CuCoO2 [C2/m] by r2SCAN+U -> maximum local magnetic moment 2.55 Bohr magnetons, ferromagnetic stabilization energy relative to the lowest competing magnetic order -3 meV per magnetic atom
Sr$_2$MgIrO$_6$ [Fm$\bar{3}$m] by r2SCAN -> ρ$_{calc}$ 6.60 g cm⁻³, energy relative to competing phases -69 meV per atom, energy of cohesion 5.26 eV per atom
RhPd$_3$Pt$_2$Si$_3$ [Amm2] by PBE -> magnetic moment 0.0 μ_B/atom
NaCl-type thallium bromide by r2SCAN+rVV10 -> atomic volume 36 Å^3/atom [lab value: TlBr (Pm-3m): volume = 31.52 Å³/atom (diffraction)]
LiBF$_4$ (lithium tetrafluoroborate) [Cmcm] by r2SCAN+rVV10 (remark: without LO-TO splitting) -> highest Γ-point phonon frequency 1174 cm⁻¹
Cs$_3$BO$_3$ (cesium orthoborate) [P$\bar{1}$], no spin by PBE -> atomic volume 26 Å^3/atom
W$_2$O$_5$Cl$_2$ [C2/c] by r2SCAN+rVV10 -> calculated electronic band gap 2.2 eV
Na2Al2As2O7 [P-3m1] by HSE06 -> calculated electronic band gap 5.5 eV
Li2NbV3O8 [P4332] by r2SCAN+U -> calculated smallest valence-to-conduction band separation at the same k-point 1.09 eV
MoIr$_3$ [P6$_3$/mmc] by PBE -> ΔE$_f$ -0.3 eV per atom
Sc$_2$Se$_3$ (scandium(III) selenide) [Fddd] by diffusion Monte Carlo on cohesion (with LDA's fixed nodes) -> DMC atomization energy per atom 4.99 eV per atom [lab value: cohesive energy = 4.91 eV per atom (heats of formation)]
ScMgNi [Cmcm] by r2SCAN -> shear modulus 29 GPa, modulus of elasticity in tension 76 GPa